* InB₅N₄Sb₂ (space group Cm): rev-vdW-DF2 (remark: doubtful: the cells may differ in a second way, such as a distortion that only some of them made, so their differences needn't come from the stated change) mean distance between the antimony site and the 3 closest atoms 2.377 Å
* Cu₃Ni₄Co₃ (space group P3m1): DFT (PBEsol) volume per atom 10.7 Å³/atom
* NiCu (space group Fdd2): LAK (remark: doubtful: it includes the strain energy of another functional's geometry) relative energy E_rel (reference: P6̄m2 ordering) -10.61 meV atom⁻¹
* HgPbTe₂ (space group R3m), (0001) biaxial strain, ε∥ = +3.6%, ε⊥ = 0: MACE-MPA-0+D3(BJ) (machine-learned potential) E_strained − E_unstrained 15.12 meV atom⁻¹, avg. in-plane stress (+ = tension) 1.592 GPa
* SrBaNBr (space group R3m): DFT (PBEsol) formation energy from the elements -1.36 eV/atom
* Ti₂HfBa₃O₉ (space group P4/mmm): DFT-LDA (remark: doubtful) hole effective mass (harmonic mean over directions) 1.165 m0
* Li₅NCl₂ (space group R3̄m), +1.5% [11̄00] uniaxial strain: optB88-vdW volume per atom 14.1 Å³/atom
* BiMg₂ (space group I4/mmm): PBE+D3(BJ)+SOC calculated VBM–CBM gap 0.00 eV
* MoWN₂ (space group P3̄m1), uniaxially strained by +3% along [0001], zero transverse strain: DFT (PBE) calculated VBM–CBM gap 0.00 eV
* 8H-SiC (space group P63mc), +1.5% uniaxial strain along [11-20], other dimensions held: DFT (PBE) average nearest-neighbor distance 1.900 Å, shortest Si nearest-neighbour distance 1.900 Å, maximum distance from Si to its first-shell neighbors 1.912 Å
* ZrNBr, sheet, on the lattice of ZrNCl: DFT (PBEsol) average nearest-neighbor distance 2.363 Å, distance between the outermost atomic planes 6.556 Å, mean distance between the bromine site and the 6 closest atoms 3.019 Å
* L10 PdPt, +0.75% (001) biaxial strain: DFT (PBE) volume per atom 15.5 Å³/atom
* double perovskite Ba2ScNbO6 (space group Fm-3m): PET-OMat-S (machine-learned potential) volume per atom 14.5 Å³/atom
* MoW₃O₁₂ (space group I4mm), -1.2% (001) biaxial strain: SevenNet-l3i5 (machine-learned potential) E_strained − E_unstrained 5.722 meV atom⁻¹, avg. in-plane stress (+ = tension) -5.192 GPa
* hexagonal antiperovskite Ba₃NBi: r2SCAN meta-GGA calculated smallest direct gap 1.025 eV
* GeSiC₂ (space group P3m1), +2.4% (112̄0) biaxial strain: HSE06 hybrid DFT calculated smallest direct gap 4.490 eV
* VTi₃Si₈ (space group Amm2), -1.6% (001) biaxial strain: DFT-LDA volume per atom 13.1 Å³/atom
* MnCd₃Te₄ (space group Pmm2): r2SCAN meta-GGA maximum distance from Te to its first-shell neighbors 2.844 Å
* La₂Zr₂O₇ (lanthanum zirconate) (space group Fd3̄m), +4.5% [001] uniaxial strain: r2SCAN meta-GGA average electron effective mass 0.94 m0
* In₂V₄O₉ (space group C2/m): PBE+U a-axis lattice constant 18.61 Å, cell length b 3.865 Å, c lattice constant 12.00 Å, conventional unit-cell parameter β 105.9 °
* VTaO₅ (space group P2₁/m), uniaxially strained by +1% along [100], zero transverse strain: DFT (PBE) average electron effective mass 2.37 m0
* VO₂ (vanadium dioxide) (space group Imma): DFT (PBE) highest spin moment of any atom 0.779 μ_B, E − E(I4/mmm) -19.56 meV atom⁻¹
* PbI2, sheet, +1% biaxial strain in its plane: PBE+D3(BJ) E_strained − E_unstrained 0.777 meV atom⁻¹, mean in-plane 2D stress (positive = tensile) 0.205 N/m
* vacancy-ordered double perovskite cesium tellurium chloride, P = 1 GPa: r²SCANh calculated VBM–CBM gap 3.28 eV; vs lab value: Cs2TeCl6 (Fm-3m) at ambient pressure: optical gap = 2.51 eV (powder, optical absorption edge)